Computed values

GGA-PBE gives an atomically thin sheet of Hf2SSe3 an ionization potential of 5.5 eV.

GGA-PBEsol gives R8 Ge [R-3] (-1.5% biaxial strain in the (11-20) plane) a volume of 20 Å³ per atom. As measured, unstrained Ge (Fd-3m) has a volume of 22.64 Å³/atom (298 K, diffraction).

MACE-MPA-0 (machine-learned potential) gives Cu4NiCo [#166] (remark: without LO-TO splitting) a highest zone-center phonon frequency of 235 cm⁻¹.

r²SCAN+D3(BJ) predicts that RbKBi2O4 [C2] has a calculated band gap of 2.3 eV.

GGA-PBE predicts that zinc metagermanate ilmenite (ε_[1-100] = -2%, uniaxial) (remark: doubtful) has a hole mass (harmonic mean over directions) of 1.937 m_e.

rSCAN gives AlSc2N3 [#164] (ε_[1-100] = +1%, uniaxial) a calculated band gap of 0.7 eV.

r²SCAN gives RuZrCaPbO6 [#216] a density of states within about 0.2 eV of the Fermi level of 0.259 states/eV per atom, a spin polarisation near the Fermi level of -100 % and a largest spin moment on one atom of 1.461 μB.

rSCAN predicts that B4N3P [#44] (remark: doubtful) has a hole mass (harmonic mean over directions) of 0.421 m_e.

rev-vdW-DF2 predicts that InB2N3 [Cmcm] (at 4 GPa) has a mean electron effective mass of 0.49 electron masses.

GGA-PBEsol predicts that AlTlHfAs2 [#115] has a density of 7.137 g/cm³, a mean distance to the nearest neighbour of 2.725 Å, a lattice constant a of 4.056 Å, a lattice constant c of 7.915 Å and a mean distance from the Hf site to its 8 nearest neighbours of 2.758 Å.

GGA-PBEsol gives Sn4In2CuAg9 [#8] (ε_[100] = +3%, uniaxial) a calculated band gap of 0.0 eV.

PET-MAD-S 1.6 (machine-learned potential) gives GaV3Ta3Ge [#146] (+1.5% biaxial strain in (10-10), no Poisson relaxation) an energy relative to the unstrained cell of 7.770 meV/atom and a mean in-plane stress, positive in tension of 5.280 GPa.